## MgCdTe2 (#115), -1.6% uniaxial strain along [001]
PBEsol results
V/N: 34.3 Å³ per atom

## Al2CO (#187), at 3 GPa
SevenNet-0+D3(BJ) (machine-learned potential) results
lowest optical-branch frequency at the BZ center (negative for an imaginary mode): 276.7 1/cm

## NiSi (#65), on the lattice of TiSi
PBEsol results
⟨d_NN⟩: 2.618 Å
average Ni-site bond length (12 nearest neighbors): 2.721 Å

## PtNiGe2 (Pmc21), +1.2% biaxial strain in the (001) plane
PBE results
DOS within ~0.2 eV of E_F: 0.305 states/eV per atom
mean in-plane stress σ_∥ (positive = tensile): 2.060 GPa

## Zr2Ti3N5 (C2/m)
r2SCAN results
lattice parameter a: 10.31 Å
length of lattice vector b: 3.101 Å
lattice constant c: 7.621 Å
density: 6.199 g/cm³
⟨d_NN⟩: 2.139 Å
β angle of the conventional unit cell: 119.5 degrees

## Ge3Si3N8 (#166)
PBE+D3(BJ) results
V/N: 9.2 Å³ per atom

## Mg4AsI5 (#189)
PBE0 results
calculated minimum direct band gap: 2.824 eV

## Au4VO4 (#121)
PBE results
remark: doubtful: it includes the strain energy of another functional's geometry
ΔH_f: -0.71 eV per atom

## TiMoSi2 (#31), +3% shear strain between [001] and [100]
PET-MAD-S 1.6 (machine-learned potential) results
remark: doubtful: it relaxed to a cell whose proportions differ from the given one's by over 8%
elastic strain energy: 4.337 meV per atom
shear component of the stress tensor: 3.237 GPa

## ZrTi2 (#191), +1.5% biaxial strain in the (0001) plane
EAM (force field) results
remark: without LO-TO splitting
maximum zone-center phonon frequency (no LO-TO splitting): 254 1/cm

## Ho4Fe4Si7 (#139)
PBE results
V/N: 15.7 Å³ per atom

## Cs2GeSnCl6 (#123)
PET-OMAD-S (machine-learned potential) results
elastic tensor component C44: 7.67 GPa

## Hf2ZrSi2N5 (#139)
PBE results
density: 8.700 g/cm³
⟨d_NN⟩: 2.051 Å
lattice parameter a: 3.171 Å
lattice constant c: 21.81 Å
average Si-site bond length (6 nearest neighbors): 2.144 Å

## hcp Cu
PBEsol results
remark: without LO-TO splitting
maximum zone-center phonon frequency (no LO-TO splitting): 256 1/cm

## TiCo2Ta (#123)
EAM (force field) results
remark: not the ground state
lowest optical-branch frequency at the BZ center (negative for an imaginary mode): -44.52 1/cm

## Ti3Ru5RhAl3 (#99), +4.5% uniaxial strain along [100]
LDA results
calculated band gap: 0.00 eV

## HfN (#194), +0.8% uniaxial strain along [0001]
r2SCAN results
DOS within ~0.2 eV of E_F: 0.251 states/eV per atom
elastic strain energy: 1.130 meV per atom
stress along the uniaxial loading direction (positive for tension): 4.314 GPa

## LaYCuS4 (#107)
PBEsol results
V/N: 19.8 Å³ per atom

## CoCuAl (#156)
SevenNet-0 (machine-learned potential) results
lowest optical-branch frequency at the BZ center (negative for an imaginary mode): 111.2 1/cm

## Hf2TiVO8 (#8), -0.75% uniaxial strain along [001]
PBEsol results
largest on-site spin moment: 0.914 Bohr magnetons
elastic strain energy: 0.482 meV per atom
stress along the uniaxial loading direction (positive for tension): -1.401 GPa

## SiO2 (#9), at 2 GPa
HSE06@PBE results
calculated band gap: 7.65 eV
experiment: SiO2 (amorphous) at ambient pressure: band gap = 9.3 eV (photoconductivity)

## cubic SrSnO3 (Pm-3m)
LDA results
V/N: 13.1 Å³ per atom
experiment: SrSnO3 (Pnma): volume = 13.07 Å³/atom (diffraction)

## H-LaBO3 (#11), +2% uniaxial strain along [001], other dimensions held
PBE results
remark: without LO-TO splitting
maximum zone-center phonon frequency (no LO-TO splitting): 1226 1/cm

## CsRbBr2 (#166)
PBE+D3 results
bulk modulus B_0: 10 GPa

## Pb2ScSbO6 (#38)
LDA+U results
hole eff. mass (directional harmonic avg.): 0.592 m_e

## TaW (#65)
EAM (force field) results
bulk modulus B_0: 248 GPa

## FePt2Ni (#123)
LDA results
remark: not the ground state
magnetic moment: 1.10 μ_B/atom

## chalcopyrite LiInTe2, +1.5% biaxial strain in the (001) plane
PBE results
strain along the (001) plane normal: -1.710 %

## ScInN2 (#166)
r2SCAN results
remark: without LO-TO splitting
maximum zone-center phonon frequency (no LO-TO splitting): 598 1/cm

## AgCuAl2 (#99), +3% uniaxial strain along [100]
PBEsol results
V/N: 15.0 Å³ per atom

## Ni2GaBi (#31), +1.5% uniaxial strain along [001], other dimensions held
PBEsol results
DOS within ~0.2 eV of E_F: 0.626 states/eV per atom

## Ge2SiN4 (#74), +5.4% shear strain between [001] and [100]
PBEsol results
remark: doubtful
hole eff. mass (directional harmonic avg.): 0.805 m_e